DFT results

## NiAu in C2/m
GGA-PBEsol results
volume: 13.7 Å³ per atom

## Pb$_2$Ge$_2$SSe$_2$Te, two-dimensional crystal
r²SCAN results
remark: doubtful: it includes the strain energy of another functional's geometry
energy of mixing from Pb4SSe2Te and Ge4SSe2Te as such sheets: 55.15 meV/atom

## TiRhCoAl in P4mm, (110)-oriented surface, 4.2 Å film
GGA-PBEsol results
density of states within about 0.2 eV of the Fermi level: 0.734 states/eV per atom

## Ba$_2$SrZr$_2$SnO$_9$ in P3m1
PBE0@PBE results
computed band gap: 6.51 eV

## Si$_3$H, two-dimensional crystal, with F for the outermost H
GGA-PBEsol results
ionization energy: 6.55 eV

## Ba$_2$Li$_2$CS in P-6m2
PBE0@PBE results
computed band gap: 1.73 eV

## orthorhombic NiGe in Pnma, (010) surface, 3.4 Å film
DFT-LDA results
mean distance to the nearest neighbour: 2.328 Å
distance between the film's outermost nuclei: 2.592 Å
shortest distance between two atoms: 2.328 Å

## zinc-blende AlAs in F-43m, (110) surface, 22.3 Å film
HSE06@PBE results
computed band gap: 1.64 eV
experimental value: bulk AlAs (zinc blende, F-43m): band gap 2.15 eV (300 K, indirect)

## B1 YBi, (001)-oriented surface, 9.5 Å film
r2SCAN+rVV10 results
work function: 3.74 eV

## GeC in Imm2
rev-vdW-DF2 results
formation energy: 0.76 eV per atom

## B1 LaTe, (110)-oriented surface, 6.8 Å film
DFT-LDA results
remark: doubtful: it includes the strain energy of another functional's geometry
surface energy: 0.83 J/m²

## CSi$_2$ in Imma, (110)-oriented surface, 11.3 Å film
GGA-PBE results
density of states within about 0.2 eV of the Fermi level: 0.224 states/eV per atom

## Cs$_2$LiIrC$_6$N$_6$ in Fm-3m
GGA-PBEsol results
lattice constant a: 10.68 Å
experimental value: a = 10.72 Å (diffraction)

## InBi, (100) film, about 12 Å thick, with P for the outermost Bi
GGA-PBEsol results
work function: 4.27 eV

## wurtzite InN in P6$_3$mc, Si$_{N}$, 1 in 18
GGA-PBE results
remark: doubtful: the moment doesn't fit the electron count, so bands are partly filled on this k-mesh
net spin moment of the cell: 0.704 μB
largest spin moment on one atom: 0.103 μB

## InGaN2 in P3m1, neutral N vacancy (next to 1 Ga and 3 In), under +1.5% of biaxial strain in the (0001) plane (on the ordered crystal's own axes), 32-atom cell
GGA-PBEsol results
mean outward shift of the defect site's first shell of neighbours: -0.043 Å
largest shift of a host atom: 0.167 Å